DFT results

PbSbO₂Cl (No. 107); HSE06+D3; average volume per atom: 17.7 Å³ per atom [lab value: PbSbO2Cl (Cmcm): volume 18.69 Å³/atom (diffraction)]
Ca2Cu3 (Cmce); r2SCAN; average volume per atom: 19.8 Å³ per atom
LaHfRh (No. 62); r2SCAN+rVV10; average volume per atom: 23.4 Å³ per atom
MnPd₅S (No. 123); r2SCAN; average volume per atom: 15.2 Å³ per atom
TiTc₂Sb (No. 225); r2SCAN+rVV10; average volume per atom: 15.5 Å³ per atom
ScZr₂Bi (No. 63); r2SCAN; average volume per atom: 24.4 Å³ per atom
La₄HgTe₃ (No. 221); r2SCAN+rVV10; average volume per atom: 33.6 Å³ per atom
rhodium(III) bromide (No. 62); r2SCAN+U+rVV10; average volume per atom: 27.3 Å³ per atom
ScIrO₄ (No. 13); r2SCAN; average volume per atom: 11.3 Å³ per atom
TlNbB₂O₆ (No. 33); r2SCAN; average volume per atom: 13.7 Å³ per atom [lab value: volume 13.69 Å³/atom (diffraction)]
LaRhSn (No. 189); r2SCAN; average volume per atom: 23.0 Å³ per atom
Sc₃InN₂ (No. 194); HSE06; average volume per atom: 15.1 Å³ per atom
aluminum monoselenide (No. 160); r2SCAN; average volume per atom: 26.1 Å³ per atom
PdPt₂Sb₂ (No. 166); r2SCAN; average volume per atom: 19.9 Å³ per atom
Y₅AsS₄ (No. 71); r2SCAN; average volume per atom: 21.8 Å³ per atom
AgHg2AlS4 (I-4); r2SCAN+rVV10; average volume per atom: 23.2 Å³ per atom
Cu2InS3 (Cc); r2SCAN; average volume per atom: 19.8 Å³ per atom
Ca₇W₄O₁₉ (No. 12); HSE06; average volume per atom: 12.2 Å³ per atom
α-rubidium azide; r2SCANh; average volume per atom: 18.6 Å³ per atom
PdSe (P42/m); r2SCAN+rVV10; average volume per atom: 19.8 Å³ per atom [lab value: PdSe (P42/mbc): volume 19.50 Å³/atom (153 K, diffraction)]
DySb₃S₆ (No. 11); r2SCAN+rVV10; average volume per atom: 23.5 Å³ per atom
TiGeO₄ (No. 109); r2SCAN; average volume per atom: 9.9 Å³ per atom
AgInSeS (I212121); r2SCAN; average volume per atom: 26.2 Å³ per atom
Ca2PtO4 (I4/mmm); r2SCAN; average volume per atom: 12.9 Å³ per atom
BaV₄O₉ (No. 85); r2SCAN+U; average volume per atom: 14.7 Å³ per atom [lab value: BaV4O9 (P2/c): volume 11.71 Å³/atom (200 K, diffraction)]
Fe₄CoAl₅ (No. 123); r2SCAN; average volume per atom: 12.3 Å³ per atom
InSb4Se7 (P-3m1); r2SCAN+rVV10; average volume per atom: 26.7 Å³ per atom
CNI (No. 160); HSE06+D3; average volume per atom: 28.5 Å³ per atom
Sr2SeS (R-3m); HSE06; average volume per atom: 29.1 Å³ per atom
Cu₁₁Mn₁₃O₃₂ (No. 12); r2SCAN+U; average volume per atom: 10.3 Å³ per atom
Na₃Ta₁₂O₃₁ (No. 6); r2SCAN; average volume per atom: 12.8 Å³ per atom
ZrGeSb (No. 129); r2SCAN; average volume per atom: 21.2 Å³ per atom